Simulation summary

* L10 FeNi (space group P4/mmm), Cmmm symmetry prior to relaxation: LDA net magnetization 1.60 μB per atom; vs expt.: Fe0.5Ni0.5 (alloy, Fm-3m): saturation moment per atom 1.65 μB (magnetisation)
* WVSe4, sheet: PBE net magnetization 0.13 μB per atom
* AlRuY2O6 (space group Fm-3m): LAK net magnetization 0.10 μB per atom
* NiCaK2F6 (space group P4/mmm): PBE+U net magnetization 0.00 μB per atom
* Sn3VS8 (space group P2/m), -0.75% uniaxial strain parallel to [100]: PBE+D3(BJ) net magnetization 0.06 μB per atom
* TiHf2Se6 (space group Immm): PBE net magnetization 0.07 μB per atom
* hexagonal MnSb: rSCAN net magnetization 1.86 μB per atom; vs expt.: saturation moment per atom 1.75 μB (0 K)
* CaCoNiBi2 (space group I-4m2): PBE net magnetization 0.20 μB per atom